rock-salt GeTe (Fm-3m): calculated and measured properties

### Density
| source | value | notes |
|---|---|---|
| LDA | 6.586 g/cm³ | calculated |
| lab | 6.14 g/cm³ | halite |

### Lattice constant a
| source | value | notes |
|---|---|---|
| LDA | 5.845 Å | calculated |
| lab | 6.01 Å | β, rock-salt, high-temperature phase, stable above 630-700 K |
| lab | 5.986 Å | NaCl type |
| lab | 6 Å | cubic rock-salt |
| lab | 6.012 Å | β, cubic |

### Volume
| source | value | notes |
|---|---|---|
| PW91 | 27 Å³/atom | calculated |
| r²SCAN | 26.41 Å³/atom | calculated |
| MACE-MPA-0 (machine-learned potential) | 27.12 Å³/atom | calculated |
| LDA | 24.96 Å³/atom | calculated |
| GGA-PBEsol | 26.19 Å³/atom | calculated |
| lab | 26.81 Å³/atom | diffraction |
| lab | 27.16 Å³/atom | diffraction |
| lab | 27.27 Å³/atom | diffraction |